According to HSE06@PBE, a neutral Cl-site vacancy (site 1 of 2) in CsRbO6Cl2 [R3m, No. 160] (supercell size: 30 atoms) (remark: doubtful) has a calculated widest gap near the Fermi level of 3.298 eV.

At the optB88-vdW level, a neutral Cd-on-Zn antisite in CdZnS2 [P3m1] (36-atom cell) shows a calculated widest gap near the Fermi level of 1.564 eV and a calculated gap between filled and empty levels of 1.564 eV.

According to PBE0@PBE, SnF2 [P4_12_12, No. 92] has a calculated widest gap near the Fermi level of 4.857 eV and a calculated gap between filled and empty levels of 4.857 eV.

At the rev-vdW-DF2 level, Cr substituting for W (next to 3 Se and 3 Te) in W2Se3Te [P3m1, No. 156] (site fraction 1/8) (remark: doubtful) shows a calculated widest gap near the Fermi level of 0.714 eV and a calculated gap between filled and empty levels of 0.714 eV.

At the GGA-PBEsol level, a neutral O-site vacancy (site 1 of 2) in LiO [P-62m, No. 189] (supercell size: 36 atoms) shows a calculated widest gap near the Fermi level of 2.287 eV and a calculated gap between filled and empty levels of 2.287 eV. Experiment gives undoped LiO (P63/mmc) an optical gap of 3.0 eV (powder, 295 K, UV/Vis diffuse reflectance).

According to PBE0, Br substituting for Se (site 2 of 3) in HfSnSSe3 [P3m1, No. 156] (doped with 8.33% bromine) has a calculated widest gap near the Fermi level of 0.863 eV and a calculated gap between filled and empty levels of 0.000 eV.

At the LDA level, a neutral Se-on-S antisite (site 2 of 3) in W2S3Se [P-3m1] (36-atom cell) shows a calculated widest gap near the Fermi level of 0.759 eV and a calculated gap between filled and empty levels of 0.759 eV.

At the r²SCAN level, CdZn2S3 [P3m1, No. 156] shows a calculated widest gap near the Fermi level of 1.971 eV and a calculated gap between filled and empty levels of 1.971 eV.

At the HSE03 level, InGaAlP3 [P3m1, No. 156] shows a calculated widest gap near the Fermi level of 1.674 eV and a calculated gap between filled and empty levels of 1.674 eV.

According to PBE0@PBE, Ba2H3NO6 [P-62m] has a calculated widest gap near the Fermi level of 5.303 eV and a calculated gap between filled and empty levels of 5.303 eV.

According to WC, Ga3AlSb4 [R3m, No. 160] has a calculated widest gap near the Fermi level of 0.226 eV and a calculated gap between filled and empty levels of 0.226 eV.

At the PBE0@PBE level, a neutral Se vacancy in Zn2SSe [R3m] (28-atom cell) shows a calculated widest gap near the Fermi level of 3.642 eV and a calculated gap between filled and empty levels of 3.642 eV.